DFT results

formula & space group & system & measured & theory & result \\
\hline
SrCrAsF & P4/nmm, No. 129 & - & - & r2SCAN & atomic volume 18.9 Å3/atom \\
ScV$_{2}$B$_{2}$C & Cmmm, No. 65 & - & - & r2SCAN & E$_{form}$ -0.74 eV per atom \\
Ba$_{5}$Ru$_{2}$O$_{9}$Br$_{2}$ & P6$_{3}$/mmc, No. 194 & - & - & r²SCAN+rVV10 & crystallographic density D$_{x}$ 5.13 g/cm^3; E$_{hull}$ (compound itself excluded from the hull) 58 meV/atom; crystal binding energy relative to isolated atoms 5.29 eV per atom \\
fcc nickel & - & - & saturation moment per atom 0.606 μB (fcc, 0 K) & r2SCAN & net magnetization 0.74 Bohr magnetons per atom \\
AgPbI3 & P21/m & - & - & r²SCAN+rVV10 & atomic volume 38.0 Å3/atom \\
Sr2CaMoO6 & Pmmn & - & Sr2CaMoO6 (P21/c): optical gap 2.7 eV (at room temperature, from the onset of optical absorption) & r2SCAN & calculated energy gap 2.42 eV \\
MgBe$_{5}$N$_{4}$ & P2/m, No. 10 & - & - & PBE & crystallographic density D$_{x}$ 2.85 g/cm^3; crystal binding energy relative to isolated atoms 5.13 eV per atom \\
Cu$_{2}$SeO$_{4}$ & I$\bar{4}$2d, No. 122 & no spin & Cu2SeO4 (P213): optical gap 2.5 eV (roughly, the onset of charge-transfer excitations, at 15 K, by spectroscopic ellipsometry, on a single crystal) & r2SCAN & calculated minimum direct energy gap 1.85 eV \\
Li$_{4}$Cr$_{3}$MoO$_{8}$ & R$\bar{3}$m, No. 166 & - & - & HSE06 & calculated energy gap 2.99 eV \\
Na$_{4}$Al$_{3}$Ti$_{3}$O$_{12}$Cl & P1, No. 1 & - & - & r2SCAN & crystallographic density D$_{x}$ 2.83 g/cm^3; E$_{hull}$ (compound itself excluded from the hull) 104 meV/atom; crystal binding energy relative to isolated atoms 5.68 eV per atom \\
TiNi6Al & P4/mmm & - & - & r2SCAN & crystallographic density D$_{x}$ 7.88 g/cm^3; E$_{hull}$ (compound itself excluded from the hull) 89 meV/atom; crystal binding energy relative to isolated atoms 4.89 eV per atom \\
Fe$_{7}$PtN & I$\bar{4}$m2, No. 119 & double counting: fixed, kelvin: 600 & - & PBEsol+DMFT at 600 K with a fixed double counting, paramagnetic & calculated paramagnetic-phase band gap from dynamical mean-field theory 0.0 eV; maximum single-axis long-lived local moment of the paramagnetic phase from DMFT 2.7 Bohr magnetons; largest single-axis instantaneous local moment from dynamical mean-field theory 2.85 Bohr magnetons \\